Computed values

GeMg2O8Sn2 (space group #12) / PBE0@PBE / calculated bandgap energy: 4.28 eV
InLiOTe (space group #25) / PBEsol+D3 (remark: doubtful: it includes the strain energy of another functional's geometry) / heat of formation: -0.98 eV/atom
CuNbO3 (copper niobium oxide) (space group #167), +2% biaxial strain in the (0001) plane / HSE06 / calculated bandgap energy: 1.36 eV [experiment: unstrained CuNbO3 (C2/m): band gap = 2.0 eV]
RhAgCd2 (space group Fm-3m) / PET-OMat-S (machine-learned potential) / heat of formation: -0.08 eV/atom
epsilon-Hf3N2, +1% biaxial strain in the (0001) plane / r2SCAN / cell length a: 3.240 Å / unit-cell parameter c: 23.17 Å / crystal density: 13.32 g/cm³ / mean nearest-neighbour distance: 2.277 Å / shortest N nearest-neighbour distance: 2.258 Å / longest N–X distance (X = first-shell neighbor): 2.306 Å [experiment: unstrained Hf3N2 (ε, R-3m): a = 3.206, c = 23.26 Å (X-ray powder diffraction)]
wurtzite SZn, +1% biaxial strain in the (10-10) plane / Stillinger-Weber (force field) / E_strained − E_unstrained: 1.167 meV atom⁻¹ / average of the two in-plane principal stresses (tension taken as positive): 0.907 GPa
rutile (O2Ti) / GFN1-xTB (tight binding) (remark: without LO-TO splitting) / highest optical phonon frequency at Γ: 668 cm^-1 [experiment: highest zone-centre phonon = 826 cm⁻¹ (rutile, Raman-active B2g mode)]
zeta′-Au5Sn, +1.5% biaxial strain in the (0001) plane / LAK / electronic density of states near the Fermi level (within about 0.2 eV): 0.287 states/eV per atom
beta-N4Si3 / mBJ / CBM effective mass: 0.53 m_e [experiment: N4Si3 (amorphous): electron mass = 0.5 m_e (film, approximate value)]
Cs4BiNbBr12 (cesium bismuth niobium bromide) (space group #166), on the lattice of Cs4BiNbI12 / r2SCAN / calculated minimum vertical band gap: 0.850 eV
Al2Cu (space group P4/mmm) / r2SCAN / electronic density of states near the Fermi level (within about 0.2 eV): 0.266 states/eV per atom
CrCl3 (chromium chloride), nanosheet / PBE / conduction band minimum below the vacuum level: 4.64 eV
ZrNb7 (space group P2/m) / SevenNet-0 (machine-learned potential) / V/N: 18.8 Å³ per atom
Sr2RuSnO6 (strontium ruthenium tin oxide) (space group #12) / LDA / magnetization M: 0.20 μB/atom
InAuSb2 (indium gold antimonide) (space group #156) / MACE-MPA-0 (machine-learned potential) (remark: without LO-TO splitting) / highest optical phonon frequency at Γ: 164 cm^-1
body-centered cubic Au / PBEsol / V/N: 17.1 Å³ per atom [experiment: Au (Fm-3m): volume = 16.96 Å³/atom (diffraction)]
intermetallic Mo3Fe3Ga2 (space group #166) / MACE-MPA-0 (machine-learned potential) / incompressibility: 190 GPa
goethite (FeHO2), +3% biaxial strain in the (010) plane, other dimensions held / SevenNet-0 (machine-learned potential) / E_strained − E_unstrained: 11.54 meV atom⁻¹ / average of the two in-plane principal stresses (tension taken as positive): 6.346 GPa
PtPdSi (platinum palladium silicide) (space group #216) / PW91 (remark: without LO-TO splitting) / highest optical phonon frequency at Γ: 308 cm^-1
ScRuGe (scandium ruthenium germanide) (space group #189) / vdW-DF-C09 / calculated bandgap energy: 0.00 eV
Mg4ScNbO8 (magnesium scandium niobium oxide) (space group #82) / LDA (remark: doubtful: it includes the strain energy of another functional's geometry) / heat of formation: -3.04 eV/atom
W3VS8 (space group Pmm2) / GFN1-xTB (tight binding) / electronic density of states near the Fermi level (within about 0.4 eV): 0.384 states/eV per atom / Voigt–Reuss–Hill shear modulus: 29.09 GPa / Hill Young's modulus E_H: 74.28 GPa / polycrystalline Poisson's ratio ν (Hill average): 0.277
wurtzite CdTe (space group P63mc) / rev-vdW-DF2 / incompressibility: 38 GPa [experiment: CdTe (F-43m): bulk modulus = 43.7 GPa]
SiSn (space group Imm2) / PBEsol / heat of formation: 0.15 eV/atom
Ga2YBN4 (space group P3m1) / GW (G0W0@PBE) / calculated minimum vertical band gap: 2.421 eV
LiRhPtBi (space group F-43m), at 3 GPa / rSCAN (remark: doubtful: the average over energy may be far from the value at the Fermi level itself, and can even change the other way) / electronic density of states near the Fermi level (within about 0.2 eV): 0.863 states/eV per atom
MgSn5O6 (magnesium tin oxide) (space group #6), at 5 GPa / PBE+D3(BJ) / V/N: 16.0 Å³ per atom
LiGaS2 (lithium gallium sulfide) (space group #156) / PBEsol (remark: doubtful) / V/N: 20.0 Å³ per atom [experiment: LiGaS2 (Pna21): volume = 20.01 Å³/atom (diffraction)]
PbSrZr2O6 (space group P4/mmm), at 12 GPa / PBE / relative volume change: -6.510 %
CPtSiSn (space group #160), at 16 GPa / r2SCAN+rVV10 (remark: without LO-TO splitting) / highest optical phonon frequency at Γ: 849 cm^-1
Cd4S3Se (space group #6) / PBEsol / cell length a: 6.797 Å / lattice parameter b: 4.173 Å / unit-cell parameter c: 7.229 Å / crystal density: 5.060 g/cm³ / mean nearest-neighbour distance: 2.537 Å / lattice parameter β (conventional cell): 90.03 deg
HfSnSe4 (space group P-3m1) / HSEsol / calculated bandgap energy: 0.85 eV